First-principles data

We ran HSE06@PBE on the (11-20) surface of 2H-SiC (space group P63mc) (6.2 Å film, hydrogen-capped) and found that its theoretical band gap is 4.43 eV. Experimentally, bulk SiC (2H, P63mc) has a band gap of 3.2 eV.

We ran GLLB-SC on ordered Ge0.4Si0.6 (space group C2/m) and found that its theoretical band gap is 0.89 eV.

We ran rev-vdW-DF2 on ordered NbBr2.5Cl1.5 (space group Cm) and found that its theoretical band gap is 0.79 eV.

When NaCl-type YbS (001) (8.5 Å film) is calculated with DFT (PBE), the theoretical band gap is 0.00 eV. Measurements on bulk YbS (Fm-3m) find an optical gap of 0.98 eV (optical spectroscopy).

We ran PW91 on YInGa4Sc2N8 (space group I-4m2) and found that its theoretical band gap is 1.56 eV.

When LiAgH3 (11-20) (space group R3c) (5.0 Å film) is calculated with DFT (PBE), the theoretical band gap is 0.00 eV.

We ran DFT (PBEsol) on ordered ScTa0.5Nb0.5O4 (space group P2) and found that its theoretical band gap is 3.54 eV.

When SnGeSi4O12 (space group C2) is calculated with optB88-vdW, the theoretical band gap is 3.60 eV.

When Sc4MgZnS8 (space group F-43m) is calculated with DFT (PBE), the theoretical band gap is 0.91 eV.

We ran HSEsol on ScInGaAlSe6 (space group R3) and found that its theoretical band gap is 1.54 eV.

We ran DFT (PBE) on the (010) surface of Ta2O5 (space group Pmmn) (13.1 Å film) and found that its theoretical band gap is 1.06 eV. In experiments on bulk Ta2O5 (phase not stated), the band gap is 4.0 eV (approximate).

We ran DFT (PBEsol) on HfSiC2 (space group R3m) and found that its theoretical band gap is 1.21 eV.

When the (100) surface of HfO2 (space group P42/nmc) (16.0 Å film) is calculated with HSE06@PBE, the theoretical band gap is 5.42 eV. Experiment gives bulk HfO2 (phase not stated) a band gap of 5.8 eV.

We ran HSE06 hybrid DFT on zinc-blende Si0.5Ge0.5 and found that its theoretical band gap is 1.12 eV. Experimentally, Si0.5Ge0.5 (alloy, amorphous) has an optical gap of 1.45 eV (film, hydrogenated a-Si,Ge:H, about 50 at.% Ge, glow discharge, Tauc plot).

When a two-dimensional (2D) nanosheet of alpha-GeSe (3 layers) is calculated with DFT-LDA, the theoretical band gap is 0.86 eV. Experiment gives GeSe (Pnma) a band gap of 1.26 eV (nanostructure, 4 layers, diffuse reflectance).

We ran revPBE on Ba2ZrSnO6 (space group P4/mmm) and found that its theoretical band gap is 1.90 eV. When BaZr0.5Sn0.5O3 (alloy, Pm-3m) is measured, the band gap is 4.2 eV (UV-vis diffuse reflectance at room temperature).

We ran WC on TaP (space group P-6m2) and found that its theoretical band gap is 0.00 eV. Experimentally, TaP (I41md) has a band gap of 0 eV (metallic, no gap).

We ran HSE06 hybrid DFT on AgCu2Cl3 (space group I-4m2) and found that its theoretical band gap is 2.07 eV.

We ran DFT (PBEsol) on TiAs2 (010) (space group Pnnm) (16.4 Å film) and found that its theoretical band gap is 0.00 eV.

We ran DFT (PBE) on NbPSe (001) (space group Immm) (12.4 Å film) and found that its theoretical band gap is 0.00 eV.

We ran HSE06@PBE on alpha-quartz GeO2 and found that its theoretical band gap is 5.46 eV. Experiment gives it a band gap of 6.6 eV (hexagonal, quartz type).

We ran DFT-LDA on NaAgClBr (11-20) (space group R3m) (8.3 Å film) and found that its theoretical band gap is 2.25 eV.

When a two-dimensional (2D) nanosheet of Pb3SO6 (space group P21/m) (2 layers) is calculated with r2SCAN meta-GGA, the theoretical band gap is 3.22 eV.

When ordered Ga0.5Al0.5N (11-20) (space group P3m1) (4.8 Å film) is calculated with PBE0@PBE, the theoretical band gap is 3.47 eV.

We ran r2SCAN meta-GGA on the (110) surface of CoPd (space group Pmmm) (6.4 Å film) and found that its theoretical band gap is 0.00 eV. Measurements on bulk Pd0.5Co0.5 (alloy) find a band gap of 0 eV (metallic, no gap).

We ran rSCAN on Te5Se (100) (space group P2) (17.4 Å film) and found that its theoretical band gap is 0.49 eV.

We ran DFT (PBE) on Y2Cl3 (010) (space group C2/m) (7.7 Å film) and found that its theoretical band gap is 0.21 eV. Measurements on Y2Cl3 (C2/m) find an optical gap of 1.14 eV (at room temperature, from optical reflectance, on a pressed powder).

When Cs2PbCdCl6 (space group P4/mmm) is calculated with HSE06@PBE, the theoretical band gap is 2.88 eV.

When ZnGeN2 (11-20) (space group R3m) (4.8 Å film) is calculated with r2SCANh, the theoretical band gap is 1.40 eV. Experiment gives bulk ZnGeN2 (Pna21) a band gap of 3.2 eV (powder, diffuse reflectance at room temperature).

We ran HSE06@PBE on ordered Cd0.25Mg0.25Zn0.5Se0.5Te0.5 (space group Cmm2) and found that its theoretical band gap is 1.64 eV.

We ran HSE06 hybrid DFT on Sc2GeSiO7 (space group Cm) and found that its theoretical band gap is 6.49 eV.

When Ta2WRu (space group P4/mmm) is calculated with DFT (PBEsol), the theoretical band gap is 0.00 eV.